Computed values

| Formula | Symmetry | System | Method | Remark | Cell volume per atom [Å^3/atom] | experimental value |
|---|---|---|---|---|---|---|
| LiBiHf2O6 (lithium bismuth hafnium oxide) | I-42m, tetragonal | at 8 GPa | CHGNet 0.3.0 (machine-learned potential) | - | 12.5 | - |
| RuCo2NiSi8 (ruthenium cobalt nickel silicide) | R3m, rhombohedral | - | DFT (PBE) | - | 13.5 | - |
| thallium(I) chloride (TlCl) | Cmcm, orthorhombic | - | r²SCAN+rVV10 | - | 29.4 | TlCl (Pm-3m): volume = 29.68 Å³/atom (diffraction) |
| WCrSiN | Pmm2, orthorhombic | - | revPBE | doubtful | 12.1 | - |
| WMoN2 (tungsten molybdenum nitride) | Imm2, orthorhombic | - | MACE-MPA-0 (machine-learned potential) | - | 9.9 | - |
| CaNi2Si2 | I4/mmm | - | DFT (PBEsol) | - | 14.9 | - |
| HfZr3O8 (hafnium zirconium oxide) | Cmmm, orthorhombic | at 2 GPa | DFT (PBEsol) | - | 10.7 | - |
| MgZn3Te4 (magnesium zinc telluride) | Amm2, orthorhombic | - | PET-OMat-S (machine-learned potential) | - | 30.8 | - |
| SnMgO2 (tin magnesium oxide) | P4mm, tetragonal | at 8 GPa | PBE+D3(BJ) | - | 14.0 | - |
| LaMnO3 | Pnma | -0.8% biaxial strain in the (001) plane | DFT (PBEsol) | - | 11.6 | unstrained LaMnO3 (Pnma): volume = 12.24 Å³/atom (298 K, diffraction) |
| In2CS | P3m1, trigonal | - | r²SCAN+D3(BJ) | - | 20.7 | - |
| wurtzite lithium chloride | - | - | DFT (r2SCAN) | - | 20.4 | LiCl (Fm-3m): volume = 17.00 Å³/atom (diffraction) |
| Co3NiSi8 (cobalt nickel silicide) | Pm-3m, cubic | +2% uniaxial strain along [110] | DFT (PBEsol) | - | 12.7 | - |
| KFe2P2 (potassium iron phosphide) | I4/mmm, tetragonal | - | MACE-MPA-0 (machine-learned potential) | doubtful: it relaxed to a cell whose proportions differ from the given one's by over 8% | 18.5 | - |
| Li2CdPb | Fm-3m | - | DFT (r2SCAN) | - | 19.8 | volume = 18.71 Å³/atom (diffraction) |
| Ga6P4SbAs | Pm, monoclinic | - | DFT (PBEsol) | - | 21.8 | - |
| YInGaP3 (yttrium indium gallium phosphide) | C2/m, monoclinic | - | DFT (PBE) | - | 21.0 | - |
| Mn2Co2N (manganese cobalt nitride) | Cmmm, orthorhombic | +1.5% uniaxial strain along [100] | DFT (PBEsol) | - | 10.0 | - |
| rutile GeO2 | P42/mnm | +2% biaxial strain in the (100) plane | rigid-ion Morse (force field) | - | 9.6 | unstrained GeO2 (P42/mnm): volume = 9.21 Å³/atom (diffraction) |
| YNbO4 | I-4m2 | at 12 GPa | PET-MAD-S 1.6+D3(BJ) (machine-learned potential) | - | 13.7 | YNbO4 (C2/c) at ambient pressure: volume = 12.36 Å³/atom (diffraction) |
| Hf2ZrNbO8 (hafnium zirconium niobium oxide) | Pmm2, orthorhombic | - | MACE-MPA-0 (machine-learned potential) | - | 11.3 | - |
| SiO2 | I41/amd | +3% biaxial strain in the (100) plane | non-SCC DFTB (tight binding) | - | 8.5 | unstrained SiO2 (P3221): volume = 12.55 Å³/atom (diffraction) |
| InGaSeTe | R3m, rhombohedral | +1.2% biaxial strain in the (0001) plane | RPBE+D3 | - | 31.2 | - |
| PtNiTe2 (platinum nickel telluride) | R3m, rhombohedral | - | DFT (LDA) | - | 20.4 | - |
| SnSi3O8 | P2/m, monoclinic | +0.75% uniaxial strain along [001] | DFT (r2SCAN) | - | 8.8 | - |
| MoV3O8 (molybdenum vanadium oxide) | C2/m, monoclinic | +0.75% biaxial strain in the (001) plane | DFT (PBEsol) | - | 10.0 | - |
| Sr2ZnN2 (strontium zinc nitride) | I4/mmm, tetragonal | +1% biaxial strain in the (001) plane | PET-MAD-S 1.6 (machine-learned potential) | - | 19.2 | unstrained Sr2ZnN2 (I4/mmm): volume = 19.24 Å³/atom (diffraction) |
| BaSrZr2O6 (barium strontium zirconium oxide) | P4/mmm, tetragonal | - | DFT (PBEsol) | - | 14.3 | - |
| Sn3CGe2 | P3m1, trigonal | - | DFT (LDA) | - | 23.4 | - |
| PbSi2C3 | P3m1, trigonal | - | MACE-MPA-0 (machine-learned potential) | - | 13.0 | - |
| Hf3Zr2N5 (hafnium zirconium nitride) | R-3m, rhombohedral | at 4 GPa | DFT (PBEsol) | - | 11.4 | - |
| K2As2SnS6 | P-3, trigonal | -0.75% uniaxial strain along [11-20] | PET-OMat-S (machine-learned potential) | - | 26.7 | unstrained K2As2SnS6 (P-3): volume = 25.59 Å³/atom (293 K, diffraction) |